When GaAl$_2$Sb$_3$ [I$\bar{4}$m2, #119] (+1% uniaxial strain parallel to [001]) is calculated with MACE-MPA-0 (machine-learned potential), the lowest zone-centre optic mode frequency (negative when imaginary) is 59.63 cm⁻¹.
We ran PBE+D3(BJ) on W$_2$MoS$_3$Se$_3$ [Cm, #8] and found that its lattice parameter a is 12.59 angstrom, its b-axis lattice constant is 3.218 angstrom, its lattice parameter c is 9.701 angstrom, its mass per unit volume is 7.904 g/cm^3, its average nearest-neighbor distance is 2.444 angstrom and its lattice angle β of the conventional cell is 121.6 degrees.
We ran revPBE+D3 on MgAgP [Pnma, #62] and found that its cell volume per atom is 17.6 A^3/atom.
We ran DFT-LDA on Pb$_2$ZrTiO$_6$ [P4/mmm, #123] (under an applied pressure of 5 GPa) and found that its cell volume per atom is 12.5 A^3/atom.
We ran PBE0@PBE on a freestanding sheet of In$_5$GaSe$_6$ (biaxial in-plane strain ε = +0.75%) and found that its calculated smallest direct gap is 2.795 eV.
When RuCo$_2$Cu [Cm, #8] (+3% equibiaxial strain in (100), other strain components zero) is calculated with DFT (PBEsol), the total magnetic moment per atom is 0.94 μB per atom.
When InScO$_3$ [P6$_3$/mmc, #194] is calculated with DFT (PBEsol), the calculated smallest direct gap is 2.377 eV.
When Ni$_4$AlAs$_3$ [P$\bar{6}$m2, #187] (ε = -1.5% along [0001], all other strain components zero) is calculated with DFT (PBEsol), the average nearest-neighbor distance is 2.373 angstrom, the shortest center-to-vertex distance in the Ni coordination polyhedron is 2.349 angstrom and the longest Ni–neighbour distance in the first coordination sphere is 2.458 angstrom.
When Al$_6$N$_5$P [P3m1, #156] (using the Ga$_6$N$_5$P cell parameters) is calculated with r2SCAN meta-GGA, the average DOS within approximately ±0.4 eV of the Fermi level is 0.040 states/eV per atom.
When WO3 (P21/c) is measured, the smallest direct gap is 3.5 eV (direct optical gap, photoelectrochemical). We ran HSE06@PBE on α-WO$_3$ [P4/ncc, #130] and found that its calculated smallest direct gap is 2.636 eV.
We ran DFT (PBE) on Sr$_2$RuNbO$_6$ [C2/m, #12] (ε = +2% along [010], all other strain components zero) and found that its total magnetic moment per atom is 0.10 μB per atom.
We ran PBE+U on AgFeTi2F11 [C2/m] and found that its total magnetic moment per atom is 0.27 μB per atom.
When Sn$_2$TaGeO$_8$ [Pmm2, #25] is calculated with DFT (PBE), the calculated VBM–CBM gap is 0.00 eV.
We ran DFT (PBEsol) on ZrSiC$_2$ [R3m, #160] (under an applied pressure of 2.5 GPa) and found that its change in cell volume is -1.455 %.
When MgPb$_2$SSe$_2$ [P$\bar{3}$m1, #164] is calculated with DFT (PBEsol) (remark: doubtful), the effective mass of electrons is 0.24 m_e.
Experiment gives Te (P3121) a volume of 33.99 Å³/atom (diffraction). We ran CHGNet 0.3.0 (machine-learned potential) on trigonal Te [P3$_1$21, #152] (remark: doubtful: it relaxed to a cell whose proportions differ from the given one's by over 8%) and found that its cell volume per atom is 38.3 A^3/atom.
When Cs2PdAgF6 [Fm-3m] is calculated with DFT-LDA, the average DOS within approximately ±0.2 eV of the Fermi level is 0.376 states/eV per atom.
We ran DFT (PBE) on FeCoB$_2$ [P2$_1$/m, #11] and found that its total magnetic moment per atom is 0.26 μB per atom.
We ran vdW-DF-cx on Hf$_5$SnN$_6$ [C2/m, #12] ((010) in-plane biaxial strain of -2.4%) and found that its average DOS within approximately ±0.4 eV of the Fermi level is 0.297 states/eV per atom.
We ran r2SCAN meta-GGA on RuCoSi$_4$ [R$\bar{3}$m, #166] (under an applied pressure of 20 GPa) and found that its change in cell volume is -8.329 %.
We ran HSE06 hybrid DFT on scacchite (MnCl$_2$) (remark: not the ground state) and found that its calculated VBM–CBM gap is 4.57 eV.
When Sc$_2$AlN$_3$ [P$\bar{3}$m1, #164] is calculated with HSE06 hybrid DFT, the calculated VBM–CBM gap is 1.43 eV.
When Sn5SbAs6 [Cm] (-1% biaxial strain in the (100) plane) is calculated with DFT (PBE), the cell volume per atom is 25.9 A^3/atom.
In experiments on unstrained LaCo5 (P6/mmm), the ordered moment is 1.76 μB (for Co, 293 K, time-of-flight neutron powder diffraction). When CaCu5-type LaCo5 [P6/mmm] (-2% biaxial strain in the (0001) plane) is calculated with DFT (PBE), the average DOS within approximately ±0.2 eV of the Fermi level is 1.597 states/eV per atom, the spin polarisation near the Fermi level is -80.42 %, the maximum atom-resolved spin moment is 1.480 Bohr magnetons, the elastic strain energy is 6.101 meV atom⁻¹ and the direction-averaged in-plane stress σ$_{ip}$ (positive for tension) is -3.546 GPa.
We ran MACE-MPA-0 (machine-learned potential) on Y2InGaO6 [R3] and found that its cell volume per atom is 13.2 A^3/atom.
When CdZn$_2$O$_3$ [P3m1, #156] is calculated with HSE06+D3(BJ), the calculated smallest direct gap is 1.524 eV.
We ran PET-OMAD-S (machine-learned potential) on Pt$_2$Pd$_2$GeSi$_3$ [Pm, #6] and found that its cell volume per atom is 15.0 A^3/atom.
We ran PET-OMAD-S (machine-learned potential) on RuSi [Fm-3m] and found that its relative total energy (P213 phase taken as zero) is 682.8 meV atom⁻¹.
When β-Li$_3$AsO$_4$ (+1.2% uniaxial strain parallel to [001]) is calculated with optB88-vdW, the effective mass of electrons is 0.62 m_e.
We ran rev-vdW-DF2 on AlB$_2$N$_3$ [P6$_3$/mcm, #193] and found that its lattice parameter a is 4.695 angstrom, its lattice parameter c is 6.904 angstrom, its mass per unit volume is 2.283 g/cm^3 and its average nearest-neighbor distance is 1.520 angstrom.
We ran DFT (PBEsol) on LuYO$_3$ [P3m1, #156] (under an applied pressure of 10 GPa) and found that its cell volume per atom is 12.0 A^3/atom.
When CoPd$_3$Ge$_2$Si$_2$ [Pm, #6] is calculated with optB88-vdW, the average DOS within approximately ±0.2 eV of the Fermi level is 0.317 states/eV per atom.